Calculated properties

MgAl2Se4 [I-4]; PBEsol; mean atomic volume 25.0 A^3/atom
trigonal In2GaSe2S [P3m1], pressurized to 1.5 GPa; r²SCAN+D3(BJ); calculated minimum direct band gap 0.971 eV
β-Li3TaO4, uniaxial [100] strain of -1%; HSE06; mean atomic volume 9.3 A^3/atom; vs lab value: unstrained Li3TaO4 (C2/c): volume 9.39 Å³/atom (diffraction)
orthorhombic Rh6ZnPt [Cmmm]; r2SCAN; average DOS within approximately ±0.2 eV of the Fermi level 1.024 states/eV per atom
monoclinic Ru2PdNiSiGe3 [Pm]; PET-OMat-S (machine-learned potential); mean atomic volume 14.8 A^3/atom
tetragonal Mn2Co4GeSb [P4/mmm]; r2SCAN; average DOS within approximately ±0.2 eV of the Fermi level 0.239 states/eV per atom; spin polarisation in the vicinity of the Fermi level 91.44 %; maximum atom-resolved spin moment 3.552 Bohr magnetons
tetragonal Co2Fe2PtNi3 [I4mm]; PBEsol; polycrystalline transverse sound velocity 3.169 km s⁻¹; Debye temperature from elastic constants 469.3 K
tetragonal Au2SnSb [P4/mmm], ε = +1.6% along [110], all other strain components zero; MS-PBEl; calculated energy band gap 0.00 eV
trigonal Ge8SiC7 [P3m1], pressurized to 1.5 GPa; LDA; calculated energy band gap 0.00 eV
rhombohedral C3H12GaN [R3m], pressurized to 8 GPa; HSE06+BSE; lowest direct exciton binding energy 1.221 eV; photon energy of the first optically allowed exciton resonance 5.673 eV; real part of the complex refractive index at 589 nm with excitonic effects 1.866
orthorhombic NaBa2Sr2B3N6 [Fmmm]; PBEsol; reciprocal of the direction-averaged inverse hole effective mass 0.768 m0; Hill-averaged shear modulus GH 37.65 GPa; Hill-averaged Young's modulus 96.54 GPa; polycrystalline Poisson's ratio ν (Hill average) 0.282; polycrystalline longitudinal sound velocity 5.320 km s⁻¹
rhombohedral Si7Ge2Sn5 [R3m], biaxially strained by -2.4% in the (10-10) plane; r2SCAN; lattice parameter c 69.63 angstrom; mass per unit volume 4.505 g/cm³; mean NN distance 2.448 angstrom; minimum first-shell coordination distance d_min of Sn 2.539 angstrom; maximum distance from Sn to its first-shell neighbors 2.772 angstrom; (10-10) out-of-plane strain 1.546 %
tetragonal Zr2MnPt9 [P4/mmm]; SevenNet-l3i5 (machine-learned potential); lowest optical phonon frequency at Γ (imaginary shown as negative) 53.67 cm^-1
Bi2Si3O9 [P63/m]; PBEsol; effective mass of electrons 0.83 m0
Mn2Fe3Sn3 [Pmmm]; PBEsol+DMFT; calculated energy band gap 0.00 eV
tetragonal CaAu2Sn7 [I4/mmm], ε = +2.25% along [001], all other strain components zero; r2SCAN (remark: doubtful); strain energy per atom 2.891 meV/atom
orthorhombic Hf3PdO [Cmcm]; PBEsol (remark: without LO-TO splitting); ω_max(Γ) 435 cm^-1
tetragonal Ti2NbCu12 [I4/m], pressurized to 15 GPa; r2SCAN; lattice constant a 5.576 angstrom; lattice parameter c 11.17 angstrom; mass per unit volume 9.097 g/cm³; mean NN distance 2.453 angstrom; minimum first-shell coordination distance d_min of Cu 2.434 angstrom; maximum distance from Cu to its first-shell neighbors 2.636 angstrom
tetragonal MnCoZn2 [I4/mmm], pressurized to 9 GPa; mBEEF; calculated energy band gap 0.00 eV
BaFe4O7 [P63/m], +2.25% uniaxial strain along [1-100], other dimensions held; PBEsol (remark: not the ground state); average DOS within approximately ±0.4 eV of the Fermi level 0.705 states/eV per atom; spin polarisation in the vicinity of the Fermi level -62.23 %; maximum atom-resolved spin moment 3.404 Bohr magnetons
tetragonal MgZnHg2Te4 [I-42m]; optB88-vdW; B0 43 GPa
trigonal Zr3Pd4In2 [P-3m1]; HISS; mean atomic volume 18.2 A^3/atom
InGaSSe [R3m], +1.6% biaxial strain in the (0001) plane; r²SCAN0; calculated minimum direct band gap 2.115 eV
Cu3IrAl8 [Pm-3m]; PET-OMat-S (machine-learned potential) (remark: without LO-TO splitting); ω_max(Γ) 334 cm^-1
trigonal ZrSiC2 [P3m1]; r2SCAN; effective mass of electrons 0.33 m0
HfMgTi2P2 [I4mm]; vdW-DF-C09 (remark: doubtful: the average over energy may be far from the value at the Fermi level itself, and can even change the other way); average DOS within approximately ±0.2 eV of the Fermi level 0.931 states/eV per atom
trigonal Cr2PdTe6 [P-31m], pressurized to 8 GPa; HSE06; average DOS within approximately ±0.2 eV of the Fermi level 0.262 states/eV per atom; spin polarisation in the vicinity of the Fermi level 16.75 %; maximum atom-resolved spin moment 3.003 Bohr magnetons
rhombohedral TlSbTe2 [R3m]; PET-OMat-S (machine-learned potential); c44 12.37 GPa; polycrystalline Poisson's ratio ν (Hill average) 0.302; polycrystalline longitudinal sound velocity 2.316 km s⁻¹; polycrystalline transverse sound velocity 1.233 km s⁻¹; Debye temperature from elastic constants 125.0 K
tetragonal ordered Cd0.25Zn0.75O [P-4m2]; PBEsol; formation energy per atom -1.33 eV atom⁻¹
SrSn3Ti4O12 [Amm2]; PBEsol; mean atomic volume 13.0 A^3/atom
RhNi7 [Fm-3m], -2.4% biaxial strain in the (001) plane; LDA; total magnetic moment per atom 0.53 μB/atom
tetragonal Mn2Zr2CSn2 [I4/mmm]; LDA (remark: doubtful); mean atomic volume 15.6 A^3/atom